Calculated properties

Formula, Symmetry, System, Method, Remark, Result, expt.
SrTiSb, "I4/mmm, no. 139", (110) plane strained biaxially by -0.5%, HSE, -, frequency of the lowest Γ-point optical mode (negative values denote imaginary frequencies) 82.52 cm⁻¹, -
CsRbBi2S4, "C2, no. 5", -, HSE, -, shortest center-to-vertex distance in the Cs coordination polyhedron 3.496 Å; distance from Cs to its farthest first-shell neighbor 3.506 Å, -
Cs2KNaOI2, Immm, -2.4% biaxial strain in the (001) plane, r²SCAN, -, computed minimum direct band gap 2.088 eV, -
CaMgSi2N4, "I-4, no. 82", -, RPA@r2SCAN, -, formation enthalpy -1.25 eV/atom, -
Al2B3N5, "R3m, no. 160", P = 5 GPa, GGA-PBEsol, without LO-TO splitting, highest Γ-point phonon frequency 1224 cm⁻¹, -
KLi2SbS4, "I-42m, no. 121", under +3% shear between [110] and [001], r²SCAN, -, static dielectric constant κ 7.4, -
rocksalt tantalum monocarbide, -, +3% uniaxial deformation along [110], r2SCAN+SOC, -, computed energy band gap 0.00 eV, -
Mg2ZnO3, "P-3m1, no. 164", -, r²SCAN, -, direction-averaged optical dielectric constant 3.456; directionally averaged long-wavelength refractive index 1.859; double refraction (n_e − n_o) -0.018, -
Hf2NbSi, "P4/mmm, no. 123", at the lattice parameters of Hf2NbGa, HISS, -, computed energy band gap 0.00 eV, -
CoPdGe4, "R-3m, no. 166", (0001) plane strained biaxially by -2%, GGA-PBEsol, doubtful, total energy per atom referenced to zero strain 4.052 meV per atom, -
EuAgSF, "P4/nmm, no. 129", -, GGA-PBEsol, -, frequency of the lowest Γ-point optical mode (negative values denote imaginary frequencies) 44.23 cm⁻¹, -
alpha-Sn, Fd-3m, +2.4% biaxial strain in the (001) plane, r²SCAN, -, computed energy band gap 0.00 eV, unstrained Sn (Fd-3m): band gap = 0 eV (at an unstated temperature)
ScRuCo2C, "P4/mmm, no. 123", "(001) biaxial strain, ε_∥ = +2%, ε_⊥ = 0", optB88-vdW, -, DOS within ~0.2 eV of E_F 0.450 states/eV per atom; spin polarisation of the electronic states near the Fermi level -50.83 %; maximum local spin moment 0.560 μB; total energy per atom referenced to zero strain 14.34 meV per atom; average of the two in-plane principal stresses (tension taken as positive) 9.251 GPa, -
HfCuSiP, "P4/nmm, no. 129", -, GGA-PBEsol, -, intrinsic resistivity at 300 K 14.6 μΩ-cm, -
Cs2PbClBr5, "I4mm, no. 107", -, GGA-PBEsol, -, c33 16.47 GPa; c44 7.30 GPa; Poisson's ratio from the Hill-averaged bulk and shear moduli 0.279; longitudinal sound speed in the polycrystalline material 1.990 km s⁻¹; transverse elastic wave velocity in the polycrystal 1.102 km s⁻¹; Debye temperature from elastic constants 111.6 K, -
ordered TiIn0.5Ga0.5, "P4/mmm, no. 123", -, HISS, without LO-TO splitting, highest Γ-point phonon frequency 268 cm⁻¹, -